DFT results

FeTa2 (space group I4/mcm, No. 140) (ISPIN = 1) was studied in r2SCAN, where its calculated density equals 14.96 g/cm3, its cohesive energy (E_coh) equals 6.82 eV per atom and its D(EF) equals 0.81 per eV per atom.
Within PBE, CaTe2U (space group P4/mmm, No. 123) is found to have a magnetization M of 0.00 μB per atom.
Bi2CoMnO6 (space group P2_1/c, No. 14) was studied in r²SCAN+U, where its atomic volume equals 11.8 Å3/atom.
Within rev-vdW-DF2, BrCaS2Sb (space group C2/m, No. 12) is found to have a magnetization M of 0.00 μB per atom.
Within r2SCAN, CuSi2P3 (space group Cmc21) is found to have a formation enthalpy of -0.23 eV per atom.
Within r2SCAN, AuBi2U (space group P4/nmm, No. 129) is found to have a magnetization M of 0.00 μB per atom. Measurements on AuBi2U (P4/nmm) find a saturation moment per atom of 0.3125 μB (1.8 K, spontaneous magnetization along the easy axis).
Within the filling of voids (a learned potential's choice of filling), Cl2Fe2O4Sr3 (space group I4/mmm, No. 139) is found to have a fluorine atoms accommodated per host formula unit of 1.
F4HgTi4W (space group Cm, No. 8) was studied in r²SCAN+rVV10, where its calculated density equals 7.47 g/cm3, its energy relative to the most stable decomposition products equals 91 meV per atom, its cohesive energy (E_coh) equals 5.17 eV per atom and its D(EF) equals 0.47 per eV per atom.
Tl2SiS3 (space group P-1) was studied in PBE, where its calculated density equals 5.05 g/cm3, its energy relative to the most stable decomposition products equals -27 meV per atom and its cohesive energy (E_coh) equals 3.56 eV per atom. In the lab, it shows a density of 5.62 g/cm³ (triclinic, experimental density).
SrAu2Ga2 (space group P4/nmm) was studied in r2SCAN, where its K0 equals 78 GPa.
Cd2ClI (space group P3m1, No. 156) was studied in r²SCAN+rVV10, where its calculated density equals 5.03 g/cm3, its energy relative to the most stable decomposition products equals 97 meV per atom and its cohesive energy (E_coh) equals 2.06 eV per atom.
AlCuEu2Sn2 (space group P3m1, No. 156) was studied in r²SCAN+rVV10, where its largest local moment equals 6.81 μ_B, its saturation magnetic polarisation Js equals 1.12 T, its magnitude of the spin polarisation P at the Fermi energy equals 73 % and its lowest energy among non-FM spin configurations, referenced to FM equals 7 meV per magnetic atom.